DFT results

We ran HSE06 on RhCo₃Ni₂Pt₆ [I4/mmm] (remark: doubtful) and found that its volume is 14.0 Å³ per atom.
Experiment gives NiGe (Pnma) a volume of 13.40 Å³/atom (diffraction). We ran LDA on NiGe [F-43m] and found that its volume is 17.4 Å³ per atom.
We ran PET-OMat-S (machine-learned potential) on BaWN3 [C2/m] and found that its volume is 17.3 Å³ per atom.
We ran PBEsol on ordered Ta₀.₈Nb₀.₂W [P4/mmm] and found that its volume is 16.5 Å³ per atom.